DFT results

DFT-r2SCAN gives orthorhombic Rh3Cd2Ge in #65 a ΔHf of -0.36 eV/atom. B3LYP-D3(BJ) energies with OrbMol vibrations in transition-state theory and a hole-coating simulation gives SiMe(NMe2)3, 260 °C a log₁₀ of the coated fraction of the slower-reacting surface of -9.31. HSE06+D3 gives trigonal BiCl3 in #147 a total magnetic moment per atom of 0.00 Bohr magnetons per atom. DFT-PBE gives rhombohedral YCo3 in #166 a maximum local magnetic moment of 1.53 μ_B, a volume magnetization μ0M of 0.71 T, an abs((N_↑ − N_↓)/(N_↑ + N_↓)) at EF of 67 % and a FM stabilisation energy against the most favourable competing order of 42 meV per magnetic atom. Experiment gives YCo3 (R-3m) an ordered moment of 0.55 μB (single crystal, for Co, polarised neutron diffraction) and a net moment of 0.45 μB/atom (by vibrating-sample magnetometry, on a powder).